First-principles data

With PET-OMat-S (machine-learned potential), we obtain for HfVO4 [No. 7] (under biaxial strain of -3% in the (001) plane) a strain-induced change in total energy of 22.15 meV per atom and an average in-plane normal stress (+ tensile, − compressive) of -11.13 GPa.
Calculations on YAl7N8 [No. 156] with RPBE yield a calculated band gap of 2.73 eV.
With PBE+D3(BJ), we obtain for HfSnPtSe6 [No. 156] (uniaxial strain ε = +2% along [1-100]) a unit cell dimension a of 3.818 angstrom, a lattice parameter c of 16.95 angstrom, a calculated density of 7.591 g/cm³, an average nearest-neighbor distance ⟨d_NN⟩ of 2.639 angstrom, a minimum first-shell coordination distance d_min of Se of 2.525 angstrom and a maximum distance from Se to its first-shell neighbors of 2.736 angstrom.
Calculations on Ge2Sb4SeTe7 [Cm] (-1.6% uniaxial strain along [010]) with r2SCAN+rVV10 yield a maximum distance from Te to its first-shell neighbors of 3.329 angstrom and an avg. transverse strain ε_T of 0.552 %.
Calculations on a sheet of FeSe (-1% uniaxial strain along a shortest lattice vector) with MACE-MPA-0 (machine-learned potential) yield a lowest optical phonon frequency at Γ (imaginary shown as negative) of 106.2 cm^-1.
With MACE-MPA-0 (machine-learned potential), we obtain for NiPt3Ge2Si2 [No. 6] (remark: without LO-TO splitting) a highest phonon wavenumber at q = 0 (without LO–TO splitting) of 391 cm^-1.
With DFT-PBE, we obtain for MgGa2O4 [No. 160] a cell volume per atom of 10.7 A^3/atom.
With DFT-PBEsol, we obtain for RuCo [No. 8] a magnetization M of 0.18 μB/atom.
Calculations on SnZnO2 [P4mm] (at 2 GPa) with PBE+D3 yield a cell volume per atom of 14.8 A^3/atom.
With DFT-PBE, we obtain for HfTiGe2Si2 [No. 5] a D(E) averaged from about 0.2 eV below to about 0.2 eV above E_F of 0.352 states/eV per atom.
With r2SCAN+D3(BJ), we obtain for ZnS [P63/mmc] a calculated band gap of 0.79 eV. In experiments on ZnS (zincblende, F-43m), the band gap is 3.66 eV (300 K, direct).
Calculations on MgCdHgSe3 [No. 156] (under biaxial strain of -1.6% in the (11-20) plane) with DFT-PBEsol yield a cell volume per atom of 27.3 A^3/atom.
With DFT-PBEsol, we obtain for Ba2ZrTiO6 [No. 99] (relaxed from the Cm phase) a cell volume per atom of 13.8 A^3/atom.
With DFT-PBE, we obtain for NbAs [No. 109] (at the lattice parameters of NbP) a single-crystal elastic constant C44 of 95.28 GPa, a polycrystalline Poisson's ratio ν (Hill average) of 0.314, a longitudinal acoustic velocity (polycrystalline average) of 6.708 km s⁻¹, a transverse elastic wave velocity in the polycrystal of 3.494 km s⁻¹ and a Debye temperature Θ_D from the average sound velocity of 462.1 K. In the lab, unstrained NbAs (Weyl semimetal phase, I41md) shows a Debye temperature of 450 K (single crystal, calorimetric, thermal relaxation calorimetry).
With PET-OMAD-S (machine-learned potential), we obtain for TiWN [No. 156] (uniaxial strain ∥ [0001]: +3%, transverse dimensions constant) a strain-induced change in total energy of 12.05 meV per atom and a uniaxial stress (tension positive) of 10.62 GPa.
Calculations on LiCaP [P-62m] with PET-OMat-S (machine-learned potential) (remark: without LO-TO splitting) yield a highest phonon wavenumber at q = 0 (without LO–TO splitting) of 383 cm^-1.
With PBE0@PBE, we obtain for ordered Sn0.5Si0.5O2 [No. 51] a calculated min. direct gap of 5.009 eV.
With MACE-MPA-0 (machine-learned potential), we obtain for MgAl [P-6m2] a cell volume per atom of 19.7 A^3/atom.
Calculations on ordered Cd0.5Hg0.5Br2 [No. 115] (under biaxial strain of -1% in the (001) plane) with PBE+D3 yield a cell volume per atom of 33.7 A^3/atom.
Calculations on BaFCl [No. 129] (under biaxial strain of +0.75% in the (001) plane) with DFT-PBEsol yield a directional harmonic mean hole mass ⟨1/m_h*⟩⁻¹ of 1.444 m0, a strain-induced change in total energy of 0.346 meV per atom and an average in-plane normal stress (+ tensile, − compressive) of 0.446 GPa.
With rigid-ion Morse (force field), we obtain for Fe3AlO6 [No. 146] (remark: without LO-TO splitting) a highest phonon wavenumber at q = 0 (without LO–TO splitting) of 878 cm^-1.
With MEAM (force field), we obtain for Co3Pd [No. 164] (uniaxial strain ε = -3% along [0001]) a cell volume per atom of 12.0 A^3/atom.
Calculations on GaAlO3 [No. 148] (under biaxial strain of +0.8% in the (0001) plane) with DFT-PBE yield a unit cell dimension a of 4.968 angstrom, a lattice parameter c of 13.34 angstrom, a calculated density of 5.056 g/cm³, an average nearest-neighbor distance ⟨d_NN⟩ of 1.908 angstrom, a minimum first-shell coordination distance d_min of Ga of 1.942 angstrom and a maximum distance from Ga to its first-shell neighbors of 2.136 angstrom.
Calculations on In3PAs2 [No. 156] with DFT-PBEsol yield a cell volume per atom of 27.3 A^3/atom.